{"formula": "CrW3C2N2", "sg": "Fmm2", "case": "-1.2% biaxial strain in the (001) plane", "xc": "WC", "density of states N(E) averaged over approximately EF ± 0.2 eV [states/eV per atom]": 0.368}
{"formula": "infinite-layer CaCuO2", "case": "-4.5% equibiaxial strain in (100), other strain components zero", "xc": "PBE", "density of states N(E) averaged over approximately EF ± 0.2 eV [states/eV per atom]": 0.179, "mean Fermi velocity ⟨vF⟩ [10⁵ m/s]": 6.557, "strain energy [meV/atom]": 46.29, "average in-plane normal stress (+ tensile, − compressive) [GPa]": -15.32}
{"formula": "TiMo3Ru4", "sg": "Cmmm", "xc": "PBE", "density of states N(E) averaged over approximately EF ± 0.2 eV [states/eV per atom]": 0.630}
{"formula": "La3ScGe3", "sg": "P-6m2", "case": "P = 4.5 GPa", "xc": "PBE", "remark": "doubtful", "density of states N(E) averaged over approximately EF ± 0.2 eV [states/eV per atom]": 0.379}
{"formula": "YCl", "case": "sheet, +2.4% biaxial strain in its plane", "xc": "rSCAN", "density of states N(E) averaged over approximately EF ± 0.2 eV [states/eV per atom]": 1.784, "strain energy [meV/atom]": 5.251, "avg. in-plane σ2D (tension > 0) [N/m]": 1.411}
{"formula": "NiCuZn2", "sg": "Pmmm", "case": "(010)-plane biaxial strain: -2.4%", "xc": "PBEsol", "density of states N(E) averaged over approximately EF ± 0.2 eV [states/eV per atom]": 0.417, "mean Fermi velocity ⟨vF⟩ [10⁵ m/s]": 6.407}
{"formula": "θ-tantalum nitride", "sg": "P-6m2", "case": "(0001)-plane biaxial strain: -1%", "xc": "LAK", "density of states N(E) averaged over approximately EF ± 0.2 eV [states/eV per atom]": 0.022, "strain energy [meV/atom]": 5.935, "average in-plane normal stress (+ tensile, − compressive) [GPa]": -8.527}
{"formula": "Co2SSe", "sg": "P4mm", "case": "at the lattice parameters of Fe2SSe", "xc": "PBE+D3(BJ)", "density of states N(E) averaged over approximately EF ± 0.2 eV [states/eV per atom]": 1.019, "mean Fermi velocity ⟨vF⟩ [10⁵ m/s]": 2.488, "spin polarization P close to the Fermi level [%]": 33.96, "largest on-site spin moment [Bohr magnetons]": 0.271}
{"formula": "TeMoO6", "sg": "P4/mmm", "xc": "MS2", "remark": "doubtful: the average over energy may be far from the value at the Fermi level itself, and can even change the other way", "density of states N(E) averaged over approximately EF ± 0.2 eV [states/eV per atom]": 0.072}
{"formula": "Au4PbSiP4", "sg": "Amm2", "xc": "PBEsol", "density of states N(E) averaged over approximately EF ± 0.2 eV [states/eV per atom]": 0.315}
{"formula": "ZnGeP2 (zinc germanium phosphide)", "sg": "R3m", "xc": "PBE", "density of states N(E) averaged over approximately EF ± 0.2 eV [states/eV per atom]": 0.128}
{"formula": "GaTe (gallium telluride)", "sg": "P63/mmc", "case": "at the lattice parameters of GaSe", "xc": "optB86b-vdW", "density of states N(E) averaged over approximately EF ± 0.2 eV [states/eV per atom]": 0.049}
{"formula": "hexagonal FeGe", "sg": "P6/mmm", "xc": "r²SCAN", "density of states N(E) averaged over approximately EF ± 0.2 eV [states/eV per atom]": 0.542, "spin polarization P close to the Fermi level [%]": -1.31, "largest on-site spin moment [Bohr magnetons]": 2.306, "observed": "ordered moment 1.7 μB (for Fe, roughly)"}
{"formula": "Fe5Ni", "sg": "Cmmm", "case": "+6.75% shear strain between [100] and [010]", "xc": "PBE", "density of states N(E) averaged over approximately EF ± 0.2 eV [states/eV per atom]": 0.988, "spin polarization P close to the Fermi level [%]": -43.73, "largest on-site spin moment [Bohr magnetons]": 2.696, "strain energy [meV/atom]": 9.209, "τ_shear [GPa]": 3.601}
{"formula": "rock-salt zirconium carbide", "xc": "LDA", "density of states N(E) averaged over approximately EF ± 0.2 eV [states/eV per atom]": 0.151, "mean Fermi velocity ⟨vF⟩ [10⁵ m/s]": 5.629}
{"formula": "cubic perovskite SRO", "xc": "PBE", "remark": "not the ground state; doubtful", "density of states N(E) averaged over approximately EF ± 0.2 eV [states/eV per atom]": 0.408, "spin polarization P close to the Fermi level [%]": -9.09, "largest on-site spin moment [Bohr magnetons]": 1.430, "observed": "SrRuO3 (Pnma): ordered moment 1.4 μB (for Ru, at a low temperature, by neutron diffraction, on a powder)"}